DFT results

crystal, space group, system, method, remark, result, expt.
K2Cs2SSe, P4mm, -, DFT (PBEsol), -, heat of formation -0.95 eV per atom, -
Cd2Zn3O5, R3m, -, HSEsol, -, volume 13.1 Å³ per atom, -
Na2Rh, Fm-3m, at 1 GPa, CHGNet 0.3.0 (machine-learned potential), -, lowest Γ-point phonon frequency excluding acoustic modes (imaginary reported as negative) 163.8 1/cm, -
SnGe, Pmma, at 2 GPa, GFN1-xTB (tight binding), -, volume 27.5 Å³ per atom, -
ScNb3Zr2, P-62m, -, DFT (PBEsol), -, volume 19.9 Å³ per atom, -
Co4P4SeS3, R3, -, LDA+U, -, volume 12.8 Å³ per atom, -
Pb3MgSnTe5, R3m, -, PET-OMAD-S (machine-learned potential), -, volume 31.4 Å³ per atom, -
Hf2V4CN5, P3m1, -, PET-MAD-S 1.6 (machine-learned potential), without LO-TO splitting, top zone-centre optical mode 685 1/cm, -
ZrTaSn, P4/nmm, -, HISS, -, calculated energy band gap 0.00 eV, -
In2Ga3Sb3As2, R3m, -, DFT (PBEsol), -, heat of formation -0.12 eV per atom, -
NiTe5, P2/m, -, SOGGA, -, average DOS within approximately ±0.4 eV of the Fermi level 0.480 states/eV per atom, -
Mg2CdZn2Se5, R3m, +0.5% biaxial strain in the (0001) plane, r2SCAN meta-GGA, -, out-of-plane strain ε⊥ for the (0001) orientation -0.360 %, -
NaCa2SbO, P4/mmm, -, DFT (PBEsol), -, bulk modulus K 57 GPa, -
Pd3AgAuSn, Pm, -, MACE-MPA-0 (machine-learned potential), -, highest phonon frequency at q = 0 for the cell used in the calculation 171.2 1/cm; enthalpy of mixing ΔH_mix from the Cmmm end members Pd3Ag2Sn and Pd3Au2Sn -5.658 meV per atom, -
BaGeAs2O8, C2/m, -, HLE17, -, calculated energy band gap 3.61 eV, -
LuIrF6, R-3, -, HSE06 hybrid DFT, -, calculated energy band gap 4.57 eV, -
Sr3Al2Se6, I4/mmm, -, DFT (PBEsol), -, average DOS within approximately ±0.4 eV of the Fermi level 0.122 states/eV per atom; elastic tensor component C11 64.85 GPa; elastic tensor component C12 64.91 GPa; elastic tensor component C13 23.92 GPa; elastic tensor component C33 87.51 GPa; elastic tensor component C44 10.31 GPa, -
Ti3In, P4/mmm, -, LAK, -, average DOS within approximately ±0.2 eV of the Fermi level 0.833 states/eV per atom; ⟨vF⟩ 2.797 10⁵ m/s, -
TaCu3, Pm-3m, on the lattice of TaCo3, HSE12, without LO-TO splitting, top zone-centre optical mode 250 1/cm, -
Ru4Ni2AlGa5, I4mm, -, vdW-DF, doubtful: it includes the strain energy of another functional's geometry, heat of formation -0.21 eV per atom, -
orthorhombic tin monosulfide, Pnma, -, PET-OMAD-S (machine-learned potential), doubtful: it relaxed to a cell whose proportions differ from the given one's by over 8%, volume 23.2 Å³ per atom, volume = 24.54 Å³/atom (diffraction)
CsKH2O2, P1, -, DFT (PBEsol), -, calculated energy band gap 3.43 eV, -
CaGaTaO5, C2/c, -, r2SCAN meta-GGA, -, hole effective mass (harmonic mean over directions) 2.366 m_0; highest phonon frequency at q = 0 for the cell used in the calculation 909.9 1/cm, -
MgZn3O4, P-43m, at 4 GPa, DFT (PBEsol), -, "lowest Γ-point phonon frequency excluding acoustic modes (imaginary reported as negative) 121.0 1/cm; κl,avg (300 K) 32.02 W/m·K; directionally averaged lattice thermal conductivity at room temperature without isotope scattering 35.43 W/m·K", -